With HSE06, we obtain for Mg2Si2As3P (space group C2) a calculated Eg^dir of 1.83 eV.
Calculations on M'-type TmTaO4 with HSE06 (remark: 4f levels left out) yield a calculated Eg^dir of 6.10 eV.
Calculations on Zn4BeS5 (space group I-4) with HSE06 yield a calculated Eg^dir of 3.88 eV.
When NaSbTe2 (alloy, Fm-3m) is measured, the band gap is 0.47 eV. When NaSbTe2 (cubic, Fm-3m) is measured, the density is 5.24 g/cm³ (calculated from lattice parameters; quenched, metastable). Calculations on NaSbTe2 (space group R-3m) with HSE06+D3 yield a calculated Eg^dir of 1.46 eV, a calculated band gap including spin-orbit coupling of 0.99 eV, a ρ_calc of 5.70 g/cm^3 and an E_compound − E_competing phases of -27 meV per atom.